CrFePtPd (space group #25)
functional: LDA
net magnetic moment μ: 0.00 μB/atom

cubic perovskite strontium cobaltite (space group #221)
functional: LAK
net magnetic moment μ: 0.64 μB/atom
measured: saturation moment per atom 0.5 μB (cubic perovskite)